Within HSEsol, Be₂Zn₃Se₂Te₃ (#160) is found to have a calculated smallest direct gap of 1.983 eV.
Within PBE0, Sn₃S₂Se₄ (#156) is found to have a calculated smallest direct gap of 2.330 eV.
Ag₂SnSe₂Te (#36) (at 1 GPa) was studied in GAM, where its calculated smallest direct gap equals 0.208 eV.
Sr₂Zr₃O₈ (#12) (at 12 GPa) was studied in HSE06 hybrid DFT, where its calculated smallest direct gap equals 5.809 eV and its hole mass (harmonic mean over directions) equals 1.845 m_e.
Within HSE06 hybrid DFT, RbTlAu₂I₄ (#23) is found to have a calculated smallest direct gap of 3.768 eV.
C₇H₅Cl₂NO₂ (#2) (on the lattice of C7H5Br2NO2) was studied in RS-DDH, where its calculated smallest direct gap equals 5.292 eV.
Within mTASK, C₁₄H₁₄Cl₂N₂OCd (#2) is found to have a calculated smallest direct gap of 2.757 eV.
GaAl2P3 (P3m1) (+1.6% uniaxial strain along [0001], other dimensions held) was studied in GGA-PBEsol, where its calculated smallest direct gap equals 1.986 eV.
Within HSE06 hybrid DFT, Ca₃V₂O₈ (#12) (-2.25% uniaxial strain along [010]) is found to have a calculated smallest direct gap of 5.246 eV. Experimentally, unstrained Ca3V2O8 (R3c) has an optical gap of 3.5 eV (fundamental absorption boundary, optical absorption).
RbKS₅ (#8) (on the lattice of RbKSe5) was studied in N12, where its calculated smallest direct gap equals 1.257 eV.
Within HSE06 hybrid DFT, BaCaAg2Te2F2 (P4mm) is found to have a calculated smallest direct gap of 2.181 eV.
C10H8 (P21/c) was studied in DD-RSH-CAM, where its calculated smallest direct gap equals 5.544 eV. As measured, it has a band gap of 5.5 eV (upper end of the quoted range of measured gaps).
Within DFT-LDA, Ba₂ScBiO₆ (#225) is found to have a calculated smallest direct gap of 2.094 eV.
La₂AsPO₈ (#82) (+2% uniaxial strain along [100]) was studied in HSEsol, where its calculated smallest direct gap equals 6.416 eV.
Within evGW0@r2SCAN, Pb₅S₂Se₂Te (#12) (-1.5% uniaxial strain along [010]) is found to have a calculated smallest direct gap of 0.714 eV.
KBa2O6I (R-3) was studied in vdW-DF-cx (remark: doubtful: the cell's symmetry or starting geometry may have kept it from a lower structure), where its calculated smallest direct gap equals 3.322 eV.
Cs2TlAs (Amm2) was studied in HSE06 hybrid DFT, where its calculated smallest direct gap equals 0.700 eV and its hole mass (harmonic mean over directions) equals 1.786 m_e.
InSb3S2Te4 (Pm) (+1% biaxial strain in the (001) plane) was studied in evGW@r2SCAN, where its calculated smallest direct gap equals 1.039 eV.
Within HSE03, TiSn3S6Se2 (C2) (+1.6% biaxial strain in the (100) plane) is found to have a calculated smallest direct gap of 0.842 eV.
Zn4SiGe3O12 (Cm) was studied in GW (G₀W₀@PBEsol), where its calculated smallest direct gap equals 5.187 eV.
Within M06, NbIrSi (F-43m) is found to have a calculated smallest direct gap of 2.461 eV.
Within HSE06 hybrid DFT, In2Ge2O7 (Fd-3m) (-1.2% uniaxial strain along [110]) is found to have a calculated smallest direct gap of 3.226 eV, an energy relative to the unstrained cell of 1.154 meV/atom and a uniaxial stress, positive in tension of -2.836 GPa. Experimentally, unstrained In2Ge2O7 (C2/m) has a band gap of 4.43 eV.
CI₄ (#43) was studied in HSE06+D3, where its calculated smallest direct gap equals 2.492 eV and its hole mass (harmonic mean over directions) equals 1.836 m_e.
CuAu-ordered InGaP₂ (#115) (+1.2% biaxial strain in the (001) plane) was studied in mBJ, where its calculated smallest direct gap equals 1.949 eV. In the lab, unstrained Ga0.5In0.5P (alloy, F-43m) shows a band gap of 1.98 eV.